With r²SCAN+rVV10, we obtain for TlMgCl3 (C2/c) (no spin) a calculated minimum direct energy gap of 4.82 eV.

With HSE06, we obtain for K2NaCoCl6 (R-3) a calculated energy gap of 3.24 eV.

With r²SCAN, we obtain for Ge1 Ru1 U1 (#62) a mean atomic volume of 18.9 Å3/atom.

Calculations on Ni1 P1 Ta1 (#62) with r²SCAN yield a ρ_calc of 11.76 g/cc, an energy above the lowest-energy combination of other phases of 0 meV per atom, a cohesive energy Ec of 6.14 eV/atom and an electronic DOS g(EF) of 0.13 per eV per atom.

Calculations on Ge2 Ni2 Np1 (#139) with r²SCAN yield a mean atomic volume of 16.1 Å3/atom.

With r²SCAN, we obtain for In1 Mn1 Na1 S3 (#160) a ρ_calc of 3.78 g/cc, an energy above the lowest-energy combination of other phases of 9 meV per atom and a cohesive energy Ec of 3.70 eV/atom.

Calculations on Bi1 Na3 O5 Sn1 (#12) with r²SCAN yield a mean atomic volume of 13.6 Å3/atom.

Calculations on C2 Cd1 Na2 O6 (#148) with r²SCAN yield a ρ_calc of 3.65 g/cc, an energy above the lowest-energy combination of other phases of 6 meV per atom and a cohesive energy Ec of 4.93 eV/atom.

Calculations on Ba3 Cd2 Sb2 Te2 (#166) with r²SCAN yield a high-frequency dielectric constant ε∞ (r2SCAN) of 8.85.

When Ag3SbS3 (R3c) is measured, the density is 5.9 g/cm³ (pyrargyrite). With r²SCAN+rVV10, we obtain for pyrargyrite (Ag3SbS3) a ρ_calc of 5.53 g/cc and a cohesive energy Ec of 3.21 eV/atom.

Calculations on Be1 C1 O3 (#91) with PBE0 yield a mean atomic volume of 10.2 Å3/atom.

With r²SCAN, we obtain for Co1 Cs3 F5 (#215) a net magnetization of 0.33 Bohr magnetons per atom.

With r²SCAN, we obtain for Rh2MnSi (Fm-3m) an energy of the lowest non-ferromagnetic order relative to the ferromagnetic state of 96 meV per magnetic atom.

With r²SCAN, we obtain for Cs1 O1 Rb1 (#216) a calculated minimum direct energy gap of 2.46 eV.

In experiments on BaMoO4 (I41/a), the bulk modulus is 56 GPa (scheelite, high-pressure synchrotron powder X-ray diffraction). Calculations on scheelite-type BaMoO4 (I41/a) with PBE yield a compression modulus of 55 GPa.

With r²SCAN, we obtain for La1 Pt2 Si1 (#141) a mean atomic volume of 20.0 Å3/atom.